Relaxed structures from a DFT study of Re on Y's site in Y3Al5O12 (Ia-3d)

They can include metastable forms and reference structures, such as a clean host or a free molecule. Learned potentials proposed many of the starting structures, and made any amorphous part.

A periodic cell (Al20O48ReY11, charge -1, net moment 3 μB), relaxed in DD-RSH-CAM with forces of up to 0.18 eV/Å left:
80
Lattice="6.0052 6.0052 -6.0052 6.0052 6.0052 6.0052 6.0052 -6.0052 -6.0052" pbc="T T T"
O 11.59 0.565 -10.233
Al 10.53 -0.036 -8.945
O 13.262 2.4 -8.607
O 9.385 1.216 -8.429
Al 12.006 2.994 -7.498
O 8.432 3.37 -7.214
O 7.818 -0.345 -6.606
O 6.549 -4.231 -6.437
O 11.406 1.802 -6.366
O 12.587 4.213 -6.371
Al 9.036 -1.465 -6.011
Al 6.017 0.002 -6.015
Y 9.015 1.504 -6.003
Al 9.012 4.497 -5.995
Y 15.002 4.512 -5.991
O 6.59 1.789 -5.67
O 10.224 -0.342 -5.378
O 7.757 5.607 -5.401
O 13.796 6.371 -5.408
O 8.465 -2.569 -4.775
O 14.428 2.671 -4.79
O 9.611 3.366 -4.802
Y 6.06 -2.98 -4.549
Al 5.995 2.978 -4.511
Y 12.002 3 -4.505
O 6.384 -0.578 -4.219
O 12.351 0.608 -4.181
O 11.634 5.428 -4.216
O 8.667 1.18 -3.61
O 15.372 4.804 -3.583
Re 7.505 6.618 -3.615
O 9.427 7.231 -3.567
O 4.765 2.417 -3.374
O 7.219 3.407 -3.386
O 13.227 8.412 -3.366
Al 3.025 -2.998 -3.021
Al 9.062 -2.944 -2.987
Y 4.499 0.018 -3.017
Al 7.511 0.008 -3.001
Y 10.509 0.022 -3.023
Al 8.982 3.023 -2.999
Al 15.001 3.015 -3.003
Al 10.488 5.945 -2.965
Y 13.513 6.018 -3.012
O 4.831 -2.424 -2.658
O 10.794 2.378 -2.658
O 13.199 3.607 -2.656
O 8.643 -1.207 -2.391
O 2.622 1.221 -2.422
O 9.473 4.7 -2.348
O 6.357 0.56 -1.797
O 11.652 6.587 -1.799
O 5.54 5.354 -1.696
Al 11.983 3.01 -1.535
Y 6.029 3.09 -1.534
Y 12.023 8.995 -1.505
O 8.398 2.618 -1.202
O 3.543 3.373 -1.212
O 9.609 8.656 -1.198
O 4.178 -0.345 -0.577
O 10.196 0.362 -0.589
O 11.469 4.216 -0.367
O 7.794 6.392 -0.403
Al 11.956 -0.013 -0.058
Y 8.983 4.542 -0.084
Al 5.983 0.02 -0.002
Y 2.951 1.547 -0.024
Al 8.995 1.513 0.012
Al 6.032 6.004 -0.018
Al 9.018 7.516 0.027
O 5.414 1.807 0.347
O 6.615 4.207 0.386
O 11.409 10.208 0.354
O 10.25 6.379 0.589
O 9.599 2.659 1.197
Al 6.017 2.993 1.491
O 8.655 4.8 2.443
O 4.817 3.593 2.644
Al 7.503 6.006 2.996
O 6.37 5.396 4.211

A periodic cell (Al20O48ReY11, charge -2, net moment 2 μB), relaxed in DD-RSH-CAM with forces of up to 0.14 eV/Å left:
80
Lattice="6.0052 6.0052 -6.0052 6.0052 6.0052 6.0052 6.0052 -6.0052 -6.0052" pbc="T T T"
O 11.532 0.534 -10.292
Al 10.55 -0.045 -8.96
O 13.3 2.478 -8.564
O 9.392 1.206 -8.434
Al 12.017 3.01 -7.495
O 8.435 3.35 -7.221
O 7.827 -0.341 -6.609
O 6.526 -4.24 -6.478
O 11.416 1.805 -6.372
O 12.584 4.22 -6.35
Al 9.05 -1.465 -6.018
Al 6.019 -0.005 -6.006
Y 9.022 1.504 -5.999
Al 9.001 4.494 -6.01
Y 15.01 4.505 -5.989
O 6.597 1.789 -5.668
O 7.718 5.565 -5.479
O 10.23 -0.331 -5.378
O 13.801 6.365 -5.398
O 8.486 -2.527 -4.764
O 14.421 2.667 -4.789
O 9.602 3.371 -4.805
Y 6.074 -3.022 -4.521
Al 5.997 2.979 -4.512
Y 11.997 2.999 -4.505
O 6.386 -0.56 -4.212
O 12.352 0.611 -4.184
O 11.626 5.434 -4.206
Re 7.506 6.741 -3.736
O 8.666 1.182 -3.612
O 15.365 4.792 -3.578
O 9.485 7.291 -3.535
O 4.767 2.415 -3.375
O 7.213 3.398 -3.375
O 13.223 8.403 -3.359
Al 3.028 -3.007 -3.021
Al 9.069 -2.93 -2.984
Y 4.506 0.009 -3.008
Al 7.513 0.011 -2.996
Y 10.508 0.024 -3.025
Al 8.977 3.03 -2.997
Al 14.999 3.005 -2.996
Al 10.468 5.96 -2.956
Y 13.512 6.013 -3.009
O 10.788 2.377 -2.67
O 13.191 3.609 -2.66
O 4.821 -2.423 -2.642
O 8.657 -1.187 -2.376
O 2.622 1.211 -2.441
O 9.508 4.679 -2.32
O 6.359 0.555 -1.789
O 11.658 6.582 -1.788
O 5.505 5.324 -1.675
Al 11.967 3.018 -1.536
Y 6.019 3.087 -1.525
Y 12.013 8.994 -1.5
O 8.396 2.609 -1.201
O 3.534 3.362 -1.213
O 9.628 8.662 -1.181
O 4.187 -0.359 -0.577
O 10.181 0.356 -0.612
O 11.478 4.217 -0.356
O 7.8 6.379 -0.393
Al 11.949 -0.015 -0.071
Y 8.994 4.529 -0.084
Al 5.98 0.021 0.007
Y 2.938 1.522 0.022
Al 8.995 1.508 0.013
Al 6.036 6.001 -0.025
Al 9.016 7.516 0.025
O 5.433 1.808 0.347
O 11.389 10.19 0.347
O 6.617 4.205 0.395
O 10.246 6.378 0.591
O 9.58 2.659 1.198
Al 6.018 2.992 1.498
O 8.655 4.795 2.45
O 4.832 3.616 2.65
Al 7.498 6.001 2.994
O 6.356 5.381 4.192

A periodic cell (Al20O48ReY11, charge -3, net moment 1 μB), relaxed in DD-RSH-CAM with forces of up to 0.15 eV/Å left:
80
Lattice="6.0052 6.0052 -6.0052 6.0052 6.0052 6.0052 6.0052 -6.0052 -6.0052" pbc="T T T"
O 11.474 0.498 -10.383
Al 8.994 -3.004 -8.992
Al 10.58 -0.033 -8.989
O 13.352 2.557 -8.54
O 9.404 1.206 -8.444
Al 12.035 3.015 -7.502
O 8.44 3.344 -7.23
O 7.832 -0.335 -6.62
O 6.522 -4.243 -6.52
O 11.426 1.812 -6.375
O 12.577 4.231 -6.342
Al 9.057 -1.463 -6.034
Al 6.019 -0.012 -6.001
Y 9.021 1.509 -6.007
Al 8.983 4.502 -6.014
Y 15.027 4.51 -5.986
O 6.605 1.791 -5.672
O 7.669 5.543 -5.546
O 10.234 -0.319 -5.396
O 13.807 6.363 -5.395
O 8.494 -2.484 -4.76
O 14.414 2.673 -4.792
O 9.593 3.377 -4.811
Y 6.103 -3.104 -4.509
Al 5.996 2.98 -4.517
Y 11.998 3.008 -4.509
O 6.384 -0.532 -4.208
O 12.352 0.62 -4.193
O 11.616 5.447 -4.204
Re 7.497 6.74 -3.726
O 8.667 1.192 -3.621
O 15.368 4.79 -3.569
O 9.533 7.373 -3.501
O 4.768 2.412 -3.379
O 7.209 3.396 -3.375
O 13.219 8.401 -3.357
Al 3.033 -3.01 -3.024
Al 9.066 -2.917 -2.984
Y 4.505 0.003 -3.001
Al 7.516 0.019 -2.998
Y 10.509 0.029 -3.028
Al 8.976 3.042 -3.002
Al 10.442 5.989 -2.965
Y 13.514 6.011 -3.006
O 10.786 2.396 -2.682
O 13.187 3.62 -2.665
O 4.822 -2.428 -2.638
O 2.624 1.209 -2.469
O 8.67 -1.16 -2.368
O 9.509 4.688 -2.316
O 6.361 0.558 -1.784
O 11.656 6.577 -1.785
O 5.503 5.317 -1.681
Al 11.963 3.034 -1.537
Y 6.004 3.087 -1.526
Y 11.998 8.99 -1.504
O 8.398 2.613 -1.206
O 3.541 3.355 -1.213
O 9.649 8.676 -1.159
O 10.172 0.361 -0.653
O 4.184 -0.359 -0.569
O 11.47 4.221 -0.352
O 7.804 6.381 -0.392
Al 11.954 -0.015 -0.084
Y 9.01 4.531 -0.083
Al 5.975 0.024 0.012
Al 8.998 1.505 0.004
Al 6.038 6.007 -0.036
Al 9.018 7.523 0.025
Y 2.902 1.512 0.11
O 11.37 10.167 0.333
O 5.456 1.812 0.351
O 6.617 4.211 0.392
O 10.245 6.384 0.593
O 9.558 2.657 1.194
Al 6.019 3.001 1.501
O 8.653 4.791 2.447
O 4.843 3.653 2.645
Al 7.497 6.004 2.986
O 6.346 5.374 4.167

A periodic cell (Al20O48ReY11, charge -4), relaxed in DD-RSH-CAM with forces of up to 0.12 eV/Å left:
80
Lattice="6.0052 6.0052 -6.0052 6.0052 6.0052 6.0052 6.0052 -6.0052 -6.0052" pbc="T T T"
O 11.719 0.549 -10.233
Al 10.594 -0.023 -8.996
O 13.284 2.772 -8.556
O 9.391 1.194 -8.44
Al 11.999 3.064 -7.482
O 8.439 3.36 -7.163
O 7.79 -0.381 -6.625
O 6.579 -4.176 -6.385
O 11.439 1.802 -6.401
O 12.592 4.22 -6.305
Y 9.008 1.491 -6.051
Al 9.029 -1.492 -6.038
Y 15.015 4.507 -5.998
Al 9.035 4.511 -5.832
O 6.549 1.766 -5.705
O 7.666 5.597 -5.722
O 10.195 -0.321 -5.437
O 13.814 6.341 -5.406
O 8.472 -2.538 -4.758
O 14.429 2.667 -4.806
O 9.689 3.211 -4.803
Al 5.96 2.943 -4.541
Y 11.995 2.998 -4.494
Y 6.18 -3.146 -4.433
O 6.371 -0.575 -4.234
O 12.343 0.649 -4.194
O 11.651 5.428 -4.225
Re 7.961 5.727 -3.693
O 10.364 7.871 -3.707
O 8.636 1.179 -3.616
O 15.388 4.799 -3.575
O 4.763 2.4 -3.377
O 7.201 3.357 -3.416
O 13.169 8.378 -3.335
Al 10.342 6.168 -3.161
Al 9.062 -2.947 -2.986
Y 4.49 -0.034 -2.975
Al 7.513 -0.036 -3.022
Y 10.511 0.077 -2.987
Al 3 2.984 -2.976
Al 8.979 2.974 -3.021
Y 13.454 6.002 -2.995
Al 14.998 9 -2.99
O 4.777 -2.434 -2.648
O 10.786 2.443 -2.599
O 13.205 3.593 -2.635
O 2.636 1.202 -2.493
O 9.306 4.742 -2.452
O 8.701 -1.132 -2.336
O 6.371 0.489 -1.824
O 11.583 6.482 -1.791
O 5.55 5.335 -1.709
Al 11.991 3.041 -1.476
Y 6.001 3.089 -1.514
Y 11.97 9.033 -1.545
O 8.405 2.615 -1.203
O 3.564 3.341 -1.201
O 9.62 8.644 -1.194
O 4.228 -0.425 -0.6
O 10.203 0.401 -0.544
O 7.776 6.339 -0.388
O 11.391 4.19 -0.31
Al 6.003 -0.01 -0.017
Al 11.966 0.042 -0.043
Al 8.971 1.511 0.033
Y 8.952 4.507 -0.012
Al 6.003 5.975 -0.015
Al 11.962 5.97 -0.027
Al 8.99 7.498 0.003
O 5.534 1.77 0.185
Y 3.044 1.411 0.266
O 11.368 10.187 0.349
O 6.52 4.158 0.428
O 10.2 6.363 0.607
O 9.531 2.636 1.234
Al 5.79 2.89 1.573
O 8.607 4.777 2.443
O 4.927 4.001 2.713
Al 7.479 6.013 2.997
O 6.338 5.503 4.216

A periodic cell (Al20O48ReY11, net moment 2 μB), relaxed in DD-RSH-CAM:
80
Lattice="6.0052 6.0052 -6.0052 6.0052 6.0052 6.0052 6.0052 -6.0052 -6.0052" pbc="T T T"
O 11.762 0.66 -10.127
Al 10.558 0.008 -9.014
O 13.227 2.645 -8.628
O 9.393 1.209 -8.424
Al 11.991 3.062 -7.498
O 8.408 3.382 -7.19
O 7.793 -0.363 -6.615
O 6.622 -4.211 -6.355
O 11.433 1.8 -6.399
O 12.567 4.248 -6.334
Al 9.016 -1.494 -6.039
Y 9.006 1.498 -6.024
Al 8.992 4.502 -5.952
Y 15.013 4.521 -5.998
Al 6.022 6.01 -5.951
O 6.561 1.773 -5.688
O 10.25 -0.361 -5.502
O 13.799 6.384 -5.408
O 7.785 5.608 -5.243
O 8.444 -2.606 -4.802
O 14.412 2.639 -4.832
O 9.621 3.346 -4.791
Y 6.033 -2.99 -4.479
Al 5.985 2.959 -4.524
Y 12.009 3.003 -4.507
O 6.356 -0.566 -4.221
O 12.391 0.581 -4.248
O 11.619 5.437 -4.205
O 8.685 1.168 -3.631
O 15.398 4.813 -3.599
O 9.26 7.183 -3.56
O 4.765 2.396 -3.386
O 7.223 3.377 -3.395
O 13.222 8.435 -3.364
Al 3.005 -2.983 -3.002
Al 8.982 -2.952 -2.992
Y 4.484 0.009 -3.009
Al 7.508 0.008 -3.009
Y 10.525 0.009 -3.009
Al 8.982 2.968 -3.025
Re 7.572 6.013 -3.009
Al 10.471 6.013 -3.008
Y 13.511 6.013 -3.008
O 13.223 3.593 -2.653
O 4.766 -2.38 -2.631
O 10.801 2.422 -2.634
O 9.26 4.843 -2.457
O 8.685 -1.151 -2.386
O 2.625 1.218 -2.416
O 5.757 5.362 -1.896
O 6.357 0.582 -1.796
O 11.619 6.59 -1.812
Y 6.032 3.006 -1.541
Al 12.023 2.999 -1.498
Y 12.008 9.023 -1.507
O 8.444 2.623 -1.214
O 3.592 3.361 -1.225
O 9.621 8.68 -1.227
O 7.785 6.42 -0.774
O 4.163 -0.342 -0.561
O 10.25 0.378 -0.515
O 11.413 4.213 -0.381
Al 6.022 6.017 -0.067
Al 8.992 7.525 -0.065
Al 5.985 0.02 0.011
Y 2.969 1.514 0.026
Al 9.017 1.511 0.021
Y 8.975 4.509 -0.039
Al 11.99 6.001 -0.022
O 6.622 4.227 0.336
O 5.408 1.808 0.368
O 11.433 10.227 0.382
O 10.169 6.364 0.549
O 9.598 2.662 1.213
Al 6.018 3.023 1.486
O 8.63 4.804 2.405
O 4.796 3.599 2.622
Al 7.506 6.014 2.997
Al 9.01 9.005 2.99
O 6.386 5.44 4.236

A periodic cell (Al20O48ReY11, charge +1, net moment 3 μB), relaxed in DD-RSH-CAM with forces of up to 0.19 eV/Å left:
80
Lattice="6.0052 6.0052 -6.0052 6.0052 6.0052 6.0052 6.0052 -6.0052 -6.0052" pbc="T T T"
O 11.833 0.655 -10.078
Al 10.565 -0.001 -9.011
Al 9.016 3.012 -8.992
O 13.229 2.614 -8.632
O 9.407 1.196 -8.414
Al 11.993 3.052 -7.498
O 8.408 3.382 -7.176
O 7.788 -0.371 -6.614
O 11.45 1.78 -6.402
O 6.624 -4.223 -6.344
O 12.564 4.24 -6.333
Al 9.016 -1.5 -6.041
Y 9.007 1.49 -6.023
Y 15.01 4.514 -5.993
Al 6.02 6.001 -5.959
Al 11.987 6.012 -5.986
Al 8.999 4.492 -5.929
O 6.559 1.764 -5.684
O 10.256 -0.37 -5.519
O 13.793 6.375 -5.402
O 7.791 5.601 -5.156
O 8.453 -2.62 -4.803
O 14.414 2.622 -4.841
O 9.621 3.33 -4.777
Y 6.033 -2.963 -4.48
Al 5.988 2.952 -4.519
Y 12.009 2.991 -4.511
O 12.405 0.562 -4.254
O 6.352 -0.582 -4.221
O 11.607 5.423 -4.197
O 8.681 1.153 -3.628
O 15.412 4.808 -3.602
O 9.188 7.14 -3.535
O 4.77 2.381 -3.384
O 7.223 3.389 -3.384
O 13.228 8.43 -3.356
Al 8.976 -2.931 -2.984
Y 4.486 -0.001 -3.005
Al 7.5 -0.001 -3.005
Y 10.53 -0.001 -3.006
Al 8.976 2.929 -3.027
Re 7.57 6.005 -3.006
Al 10.471 6.005 -3.006
Y 13.516 6.005 -3.006
O 13.228 3.579 -2.655
O 4.77 -2.383 -2.627
O 10.797 2.418 -2.631
O 9.188 4.869 -2.477
O 8.681 -1.154 -2.383
O 2.631 1.211 -2.408
O 5.828 5.348 -1.939
O 6.352 0.581 -1.79
O 11.607 6.586 -1.814
Y 6.033 2.961 -1.528
Al 12.025 2.987 -1.497
Y 12.01 9.017 -1.502
O 8.454 2.618 -1.209
O 3.606 3.361 -1.231
O 9.621 8.679 -1.234
O 7.792 6.408 -0.855
O 4.149 -0.344 -0.552
O 10.256 0.368 -0.492
O 11.401 4.207 -0.388
Al 6.02 6.008 -0.052
Al 8.998 7.517 -0.082
Y 2.976 1.522 -0.022
Al 9.016 1.498 0.029
Y 8.98 4.481 0.016
Al 11.987 5.997 -0.025
O 6.623 4.222 0.333
O 5.396 1.797 0.383
O 11.45 10.228 0.39
O 10.155 6.348 0.546
O 9.611 2.643 1.224
Al 6.019 3.017 1.492
O 8.636 4.793 2.401
O 4.792 3.586 2.625
Al 7.514 6.004 3
Al 9.016 8.997 2.98
O 6.4 5.441 4.248

A periodic cell (Al20O48ReY11, charge +1, net moment 3 μB), relaxed in HSE06:
80
Lattice="6.0052 6.0052 -6.0052 6.0052 6.0052 6.0052 6.0052 -6.0052 -6.0052" pbc="T T T"
O 11.825 0.664 -10.084
Al 10.56 -0.001 -9.011
Al 9.014 3.01 -8.993
O 13.233 2.603 -8.628
O 9.405 1.197 -8.399
Al 11.99 3.05 -7.496
O 8.395 3.386 -7.18
O 7.785 -0.374 -6.628
O 11.432 1.776 -6.405
O 6.636 -4.224 -6.342
O 12.579 4.24 -6.335
Al 9.016 -1.499 -6.04
Y 9.005 1.492 -6.022
Y 15.008 4.513 -5.994
Al 6.018 6.001 -5.962
Al 11.987 6.01 -5.985
Al 9 4.492 -5.932
O 6.574 1.763 -5.682
O 10.258 -0.373 -5.499
O 13.79 6.378 -5.389
O 7.787 5.597 -5.155
O 8.44 -2.616 -4.8
O 14.401 2.618 -4.836
O 9.637 3.333 -4.777
Y 6.033 -2.96 -4.48
Al 5.985 2.953 -4.521
Y 12.012 2.988 -4.51
O 12.407 0.577 -4.255
O 6.354 -0.592 -4.224
O 11.605 5.406 -4.199
O 8.679 1.154 -3.643
O 15.41 4.806 -3.617
O 9.201 7.15 -3.553
O 4.766 2.37 -3.386
O 7.227 3.401 -3.388
O 13.23 8.414 -3.36
Al 8.98 -2.929 -2.985
Y 4.485 -0.001 -3.005
Al 7.5 -0.001 -3.006
Y 10.53 -0.001 -3.006
Al 8.98 2.928 -3.026
Re 7.569 6.005 -3.006
Al 10.472 6.005 -3.006
Y 13.513 6.005 -3.006
O 13.229 3.595 -2.652
O 4.766 -2.372 -2.625
O 10.798 2.4 -2.628
O 9.201 4.859 -2.458
O 8.679 -1.156 -2.368
O 2.626 1.216 -2.393
O 5.819 5.339 -1.933
O 6.354 0.59 -1.788
O 11.605 6.603 -1.812
Y 6.033 2.958 -1.528
Al 12.026 2.985 -1.497
Y 12.013 9.02 -1.504
O 8.44 2.615 -1.211
O 3.623 3.368 -1.235
O 9.637 8.676 -1.234
O 7.788 6.412 -0.856
O 4.153 -0.346 -0.569
O 10.258 0.371 -0.512
O 11.386 4.21 -0.396
Al 9 7.517 -0.08
Y 2.981 1.524 -0.02
Al 9.016 1.497 0.028
Y 8.985 4.48 0.014
Al 6.018 6.008 -0.049
Al 11.987 5.998 -0.026
O 6.636 4.223 0.332
O 5.381 1.793 0.39
O 11.432 10.232 0.393
O 10.158 6.35 0.563
O 9.629 2.636 1.229
Al 6.021 3.019 1.492
O 8.631 4.788 2.387
O 4.792 3.604 2.622
Al 7.513 6.004 3
Al 9.014 8.999 2.981
O 6.401 5.427 4.25

A periodic cell (Al20O48ReY11, net moment 2 μB), relaxed in HSE06 with forces of up to 0.15 eV/Å left:
80
Lattice="6.0052 6.0052 -6.0052 6.0052 6.0052 6.0052 6.0052 -6.0052 -6.0052" pbc="T T T"
O 11.755 0.671 -10.13
Al 10.552 0.009 -9.014
O 13.231 2.632 -8.619
O 9.39 1.21 -8.407
Al 11.988 3.065 -7.495
O 8.393 3.385 -7.195
O 7.791 -0.365 -6.629
O 6.637 -4.215 -6.355
O 11.417 1.796 -6.402
O 12.582 4.251 -6.333
Al 9.017 -1.494 -6.039
Y 9.008 1.501 -6.021
Al 8.995 4.499 -5.952
Y 15.01 4.525 -6.001
Al 6.019 6.009 -5.952
O 6.577 1.77 -5.691
O 10.251 -0.364 -5.485
O 13.795 6.387 -5.394
O 7.78 5.598 -5.232
O 8.431 -2.602 -4.798
O 14.4 2.636 -4.828
O 9.637 3.346 -4.789
Y 6.034 -2.985 -4.475
Al 5.983 2.957 -4.529
Y 12.007 3.002 -4.513
O 12.397 0.596 -4.251
O 6.358 -0.579 -4.226
O 11.618 5.421 -4.205
O 8.683 1.165 -3.646
O 15.397 4.81 -3.614
O 9.266 7.191 -3.575
O 4.762 2.383 -3.39
O 7.225 3.389 -3.402
O 13.224 8.419 -3.366
Al 3.004 -2.984 -3.003
Al 8.984 -2.947 -2.99
Y 4.49 0.006 -3.008
Al 7.504 0.008 -3.008
Y 10.527 0.008 -3.009
Al 8.984 2.964 -3.028
Re 7.566 6.014 -3.009
Al 10.47 6.014 -3.009
Y 13.511 6.014 -3.011
O 13.224 3.607 -2.652
O 4.761 -2.367 -2.626
O 10.802 2.407 -2.632
O 8.684 -1.149 -2.372
O 2.624 1.22 -2.401
O 9.267 4.836 -2.443
O 5.749 5.35 -1.893
O 6.357 0.596 -1.792
O 11.618 6.605 -1.812
Y 6.036 3.002 -1.535
Al 12.025 2.996 -1.498
Y 12.008 9.025 -1.51
O 8.432 2.617 -1.22
O 3.61 3.365 -1.229
O 9.637 8.681 -1.227
O 7.78 6.427 -0.785
O 4.163 -0.344 -0.577
O 10.252 0.381 -0.532
O 11.397 4.215 -0.388
Al 6.019 6.018 -0.065
Al 8.995 7.527 -0.065
Al 5.983 0.021 0.012
Y 2.974 1.515 0.028
Al 9.016 1.51 0.021
Y 8.976 4.503 -0.04
Al 11.988 6.001 -0.024
O 6.636 4.233 0.34
O 5.392 1.806 0.376
O 11.416 10.23 0.383
O 10.169 6.365 0.565
O 9.616 2.656 1.216
Al 6.019 3.025 1.486
O 8.629 4.801 2.389
O 4.796 3.615 2.619
Al 7.508 6.013 2.997
Al 9.01 9.005 2.991
O 6.392 5.427 4.24

A periodic cell (Al20O48ReY11, charge +1, net moment 3 μB), relaxed in DD-RSH-CAM:
80
Lattice="6.0052 6.0052 -6.0052 6.0052 6.0052 6.0052 6.0052 -6.0052 -6.0052" pbc="T T T"
O 11.824 0.529 -10.148
Al 10.548 -0.003 -9.009
Al 9.031 2.977 -9.016
O 13.227 2.15 -8.605
O 9.412 1.189 -8.427
Al 12.019 2.919 -7.496
O 8.457 3.323 -7.244
O 7.791 -0.354 -6.584
O 6.56 -4.211 -6.391
O 12.61 4.166 -6.388
O 11.395 1.768 -6.333
Al 9.027 4.488 -6.057
Al 8.992 -1.511 -5.99
Al 5.999 0.016 -5.996
Y 9.007 1.499 -5.995
Y 15.012 4.499 -6.017
Al 12.004 5.984 -6.016
O 6.605 1.833 -5.625
O 7.788 5.622 -5.625
O 10.219 -0.379 -5.418
O 13.796 6.354 -5.428
O 8.388 -2.672 -4.787
O 14.462 2.676 -4.768
O 9.569 3.395 -4.783
Y 6.029 -2.986 -4.529
Y 12.014 3.016 -4.495
Al 6.013 3.08 -4.516
O 6.379 -0.6 -4.216
O 12.336 0.621 -4.155
O 11.613 5.405 -4.199
O 9.187 7.069 -3.661
O 8.615 1.245 -3.567
O 15.418 4.811 -3.585
O 7.222 3.85 -3.407
O 13.229 8.398 -3.374
O 4.859 2.452 -3.347
Y 4.522 -0.003 -3.004
Al 7.5 -0.003 -3.003
Y 10.488 -0.003 -3.003
Al 3.026 3.023 -2.997
Al 8.994 3.048 -3.006
Re 7.436 6.002 -3.003
Al 10.454 6.002 -3.003
Y 13.511 6.002 -3.003
Al 8.994 8.957 -3.001
O 4.859 -2.458 -2.66
O 10.762 2.512 -2.634
O 13.229 3.606 -2.633
O 8.615 -1.251 -2.439
O 2.656 1.212 -2.424
O 9.187 4.935 -2.346
O 5.819 5.47 -1.864
O 6.379 0.594 -1.791
O 11.613 6.6 -1.808
Y 6.029 2.98 -1.478
Al 12.002 3.032 -1.505
Y 12.014 8.989 -1.512
O 8.388 2.666 -1.22
O 3.609 3.388 -1.206
O 9.568 8.609 -1.224
O 4.24 -0.382 -0.619
O 10.219 0.373 -0.588
O 11.408 4.229 -0.362
O 7.788 6.383 -0.382
Y 2.976 1.472 -0.046
Al 8.992 1.505 -0.017
Y 8.981 4.528 0.044
Al 9.027 7.516 0.05
Al 6.037 6.024 0.077
O 11.396 10.236 0.326
O 5.403 1.77 0.36
O 6.56 4.205 0.385
O 10.245 6.381 0.618
O 9.615 2.612 1.204
Al 5.997 2.967 1.503
O 8.661 4.787 2.423
O 4.756 3.487 2.633
Al 7.512 6.002 3.002
O 6.331 5.379 4.154
Al 6.037 5.981 5.927
